Calculated properties

- VCo7 (Fm-3m, No. 225): r²SCAN (remark: doubtful) density of states within about 0.4 eV of the Fermi level 0.824 states/eV per atom, spin polarisation near the Fermi level -66.26 %, largest spin moment on one atom 2.041 μB
- Hf5IrNi2 (Fmmm), neutral Ir-on-Ni antisite, 32-atom cell: vdW-DF2 density of states within about 0.4 eV of the Fermi level 0.993 states/eV per atom
- Heusler FeCo2In (Fm-3m): r²SCAN lattice constant a 5.946 Å, density 9.118 g/cm³, mean distance to the nearest neighbour 2.575 Å, mean distance from In to its 8 nearest neighbours 2.575 Å [experiment: a = 5.716 Å (diffraction)]
- In2Ga4P3As3 (P1), Cd substituting for In (next to 2 As and 2 P), 1 in 4: r²SCAN substitution energy 0.8 eV